First-principles data

formula  symmetry  case  experiment  theory  remark  result
kotulskite (PdTe)  P6_3/mmc, hexagonal  shear strain of +2.25% between the [1-100] and [0001] directions  -  PBEsol+SOC  -  density of states N(E) averaged over approximately E_F ± 0.2 eV 0.500 states/eV per atom; average Fermi velocity 5.563 10⁵ m/s
MgZn3Po4  P-43m  -  -  DFT (r2SCAN)  -  volume 33.0 Å³/atom
tetragonal GeS2  I-42d, tetragonal  -  volume 22.88 Å³/atom (diffraction)  hybrid DFT (HSE06)  -  volume 24.6 Å³/atom
Ti5Rh3  Im-3m, cubic  -  -  hybrid DFT (HSE06)  without LO-TO splitting  highest optical phonon frequency at Γ 275 cm^-1
Pt2RhCo4Ni  P4/mmm  -  -  DFT-PBEsol  -  bulk modulus B_0 242 GPa
Nb3AlN2  P6_3/mmc, hexagonal  -3% biaxial strain parallel to (0001)  -  DFT (r2SCAN)  -  lattice constant a 2.994 Å; c 20.00 Å; ρ_calc 7.139 g/cm3; ⟨d_NN⟩ 2.303 Å; minimum distance from Nb to its nearest neighbors 2.188 Å; maximum first-shell bond length around niobium 2.222 Å
ordered Cd0.5Hg0.5Se0.5Te0.5  Pmm2, orthorhombic  -  -  DFT (r2SCAN)  -  lattice constant a 4.515 Å; lattice parameter b 4.518 Å; c 6.330 Å; ρ_calc 6.682 g/cm3; ⟨d_NN⟩ 2.724 Å; minimum distance from Hg to its nearest neighbors 2.718 Å
LuMoN3  Ama2, orthorhombic  -  -  rSCAN  -  volume 14.0 Å³/atom